Computed values

SevenNet-0+D3(BJ) (machine-learned potential) run on Na2TaNbO6 (space group R3), +3% biaxial strain in the (0001) plane, other dimensions held (remark: without LO-TO splitting) finished: highest-frequency Γ mode without LO–TO splitting = 885 cm⁻¹
PBE+D3(BJ) run on ordered In0.25Ga0.75Se (space group No. 156), uniaxial strain ∥ [11-20]: -2.4% (remark: without LO-TO splitting) finished: highest-frequency Γ mode without LO–TO splitting = 300 cm⁻¹
DFT-PBEsol run on ordered In0.5Al0.5N (space group No. 123) (remark: without LO-TO splitting) finished: highest-frequency Γ mode without LO–TO splitting = 625 cm⁻¹
DFT-PBEsol run on NiAl2 intermetallic (space group No. 139), strained +2.25% in shear between [001] and [100] (remark: without LO-TO splitting) finished: highest-frequency Γ mode without LO–TO splitting = 453 cm⁻¹
DFT-PBEsol run on MgTiAgTl intermetallic (space group No. 216), cell parameters taken from MgHfAgTl (remark: without LO-TO splitting) finished: highest-frequency Γ mode without LO–TO splitting = 233 cm⁻¹
DFT-PBEsol run on CuPt-ordered GaP0.5As0.5 (remark: without LO-TO splitting) finished: highest-frequency Γ mode without LO–TO splitting = 357 cm⁻¹
MACE-MPA-0 (machine-learned potential) run on Li2CoSe2 (space group P-4m2) (remark: not the ground state; without LO-TO splitting) finished: highest-frequency Γ mode without LO–TO splitting = 382 cm⁻¹
PET-OMat-S (machine-learned potential) run on Sr2CaMoO6 (strontium calcium molybdenum oxide) (space group No. 225) (remark: without LO-TO splitting) finished: highest-frequency Γ mode without LO–TO splitting = 805 cm⁻¹
PET-OMAD-S (machine-learned potential) run on ordered Sn0.75Ge0.25 (space group No. 115), under biaxial strain of -2.4% in the (001) plane (remark: without LO-TO splitting) finished: highest-frequency Γ mode without LO–TO splitting = 215 cm⁻¹
DFT-PBEsol run on rock-salt SnS (space group Fm-3m) (remark: doubtful; without LO-TO splitting) finished: highest-frequency Γ mode without LO–TO splitting = 38 cm⁻¹
DFT-PBE run on TiO2 (space group P42/nmc), at 2 GPa (remark: without LO-TO splitting) finished: highest-frequency Γ mode without LO–TO splitting = 649 cm⁻¹ [experiment: TiO2 (rutile, P42/mnm) at ambient pressure: highest zone-centre phonon 826 cm⁻¹ (single crystal, B2g mode)]
PBE+D3(BJ) run on 3R-MoS2 (space group R3m), +2.25% shear strain between [0001] and [11-20] (remark: without LO-TO splitting) finished: highest-frequency Γ mode without LO–TO splitting = 463 cm⁻¹ [experiment: unstrained MoS2 (P63/mmc): highest zone-centre phonon 470 cm⁻¹ (300 K, infrared reflectivity)]
DFT-PBEsol run on stannite Cu2CdSnSe4 (remark: without LO-TO splitting) finished: highest-frequency Γ mode without LO–TO splitting = 225 cm⁻¹
GFN1-xTB (tight binding) run on ordered Ge0.75Si0.25 (space group No. 115), strained +3% in shear between [100] and [001] (remark: without LO-TO splitting) finished: highest-frequency Γ mode without LO–TO splitting = 326 cm⁻¹
PBEsol+D3 run on zinc-blende InAs (space group No. 216), under biaxial strain of -4.5% in the (001) plane (remark: without LO-TO splitting) finished: highest-frequency Γ mode without LO–TO splitting = 236 cm⁻¹ [experiment: unstrained InAs (F-43m): highest zone-centre phonon 221.8 cm⁻¹ (polycrystal, 295 K, micro-Raman)]
PET-OMat-S (machine-learned potential) run on GaAlNP (space group No. 160), P = 5 GPa (remark: without LO-TO splitting) finished: highest-frequency Γ mode without LO–TO splitting = 538 cm⁻¹